DFT results

As2O3 in Fdd2 by PET-OMAD-S (machine-learned potential) => volume 18 Å³/atom; vs observed: As2O3 (P21/c): volume 16.25 Å³/atom (100 K, diffraction)
CuAl3As2Te2 in P-4m2 by DFT (r2SCAN) (remark: doubtful) => hole mass (harmonic mean over directions) 0.350 m_e
La2MnCoSi6 in Amm2, -1.5% biaxial strain in the (001) plane by DFT (PBEsol) => volume 16 Å³/atom
SrAgAuGe2 in I-4m2 by DFT (r2SCAN) => volume 21 Å³/atom
SnC in R3m by DFT (r2SCAN) => volume 16 Å³/atom
TaCu2Al in P4mm by HSE03 => calculated band gap 0.0 eV
Sc3Tl2InTe6 in C2/m by DFT (r2SCAN) => lowest optical phonon at the zone centre (negative if imaginary) 31.43 cm⁻¹
SiN2 in Pa-3, +1.5% uniaxial strain along [110] by r2SCAN+D3(BJ) (remark: without LO-TO splitting) => top optical phonon 1024 cm-1
Rh2AuAl in P4/mmm by HISS => volume 14 Å³/atom
In2SnTe5 in P1 by mBJ => mean electron mass 0.56 m_e
CsAgZnSe2 in I-4m2 by AM05 => volume 26 Å³/atom
MgAgSe2O6 in C2/m by DFT (LDA) (remark: doubtful: it includes the strain energy of another functional's geometry) => energy of formation -1.2 eV/atom
Hg2Zn2Se3Te in C2 by PET-MAD-S 1.6 (machine-learned potential) => energy of formation -0.5 eV/atom
Mg6TiO8 in Fm-3m, +1.5% uniaxial strain parallel to [001] by DFT (r2SCAN) => energy relative to the unstrained cell 1.422 meV/atom, uniaxial stress, positive in tension 2.986 GPa
CsBr in P63/mmc by DFT (r2SCAN) => volume 49 Å³/atom
Cd5SSeTe3 in R3m, -0.8% uniaxial strain parallel to [0001] by DFT (LDA) => energy relative to the unstrained cell 0.339 meV/atom, uniaxial stress, positive in tension -0.460 GPa